First-principles data

When barium diselenide in C2/c is calculated with r2SCAN+rVV10, the atomic volume is 33.0 Å3/atom. When it is measured, the volume is 33.10 Å³/atom (diffraction).

We ran r²SCAN on Ca3LaO4 in Pm-3m and found that its atomic volume is 14.8 Å3/atom.

We ran HSE06 on Sr(NO3)2 in Pa-3 and found that its atomic volume is 13.4 Å3/atom. In the lab, Sr(NO3)2 (Pa-3) shows a volume of 13.29 Å³/atom (173 K, diffraction).

We ran r2SCAN+U on Rb2Ba2FeNb3O12 in R3m and found that its atomic volume is 13.5 Å3/atom.

When Ge3P4 in P-43m is calculated with HSE06, the atomic volume is 20.3 Å3/atom.

We ran rev-vdW-DF2 on GeICl in Pnma and found that its atomic volume is 30.1 Å3/atom.

We ran r2SCAN+rVV10 on SrSnN2 in R-3m and found that its atomic volume is 14.3 Å3/atom.

When TiScN2 in I4_1/amd is calculated with r²SCAN, the atomic volume is 10.3 Å3/atom.

We ran HSE06+D3 on ZnGa2SnP4 in Pc and found that its atomic volume is 20.8 Å3/atom.

We ran r2SCAN+U on Na10Cu5Ti4SnO20 in C2/m and found that its atomic volume is 10.8 Å3/atom.

We ran r2SCAN+U on Au3Cr11O18 in P-1 and found that its atomic volume is 10.6 Å3/atom.

When galena (lead sulfide) in Fm-3m is calculated with r²SCAN, the atomic volume is 26.6 Å3/atom. Experimentally, it has a volume of 25.98 Å³/atom (200 K, diffraction).

When SrAgCuSiTe4 in P31 is calculated with r²SCAN, the atomic volume is 30.9 Å3/atom.

We ran r2SCAN+rVV10 on WBiSe2 in P-6m2 and found that its atomic volume is 25.4 Å3/atom.

When OsW2N in P4/nmm is calculated with r²SCAN, the atomic volume is 12.7 Å3/atom.

When GaHg2Te3I in P2_1 is calculated with r2SCAN+rVV10, the atomic volume is 34.1 Å3/atom.

When Sr8Sb4SeS in I-4 is calculated with r2SCAN+rVV10, the atomic volume is 33.2 Å3/atom.

We ran r²SCAN on GaZnNi2 in Pmm2 and found that its atomic volume is 13.9 Å3/atom.

When Al2CuSi2As5 in C2 is calculated with r²SCAN, the atomic volume is 21.4 Å3/atom.

When MoNaO2 in P6_3mc is calculated with r2SCAN+U, the atomic volume is 11.8 Å3/atom.

We ran r²SCAN on CaZr2N3 in P-3m1 and found that its atomic volume is 12.8 Å3/atom.

We ran r²SCAN on NiHf2S4 in Fd-3m and found that its atomic volume is 19.0 Å3/atom.

When TaCuAg2Te4 in P-42m is calculated with r²SCAN, the atomic volume is 30.9 Å3/atom.

We ran r²SCAN on Be5HgI12 in I222 and found that its atomic volume is 39.7 Å3/atom.

We ran PBEsol on monoclinic molybdenum dioxide and found that its atomic volume is 10.8 Å3/atom. Experiment gives it a volume of 10.96 Å³/atom (diffraction).

When Sb2Te in P-3m1 is calculated with rev-vdW-DF2, the atomic volume is 30.7 Å3/atom.

We ran r2SCAN+rVV10 on Li3Ti4NiPt3In3Sn in Cm and found that its atomic volume is 16.0 Å3/atom.

We ran r²SCAN on Al2Si7C7N2 in Cmc2_1 and found that its atomic volume is 10.4 Å3/atom.

We ran r2SCAN+rVV10 on InGe3Te in R-3m and found that its atomic volume is 27.5 Å3/atom.

When GaMg6NaO8 in Fm-3m is calculated with r2SCANh, the atomic volume is 9.4 Å3/atom.

We ran r²SCAN on ScAlGe in Cmcm and found that its atomic volume is 17.9 Å3/atom.

We ran r²SCAN on SnRhSbO6 in Pc and found that its atomic volume is 11.3 Å3/atom.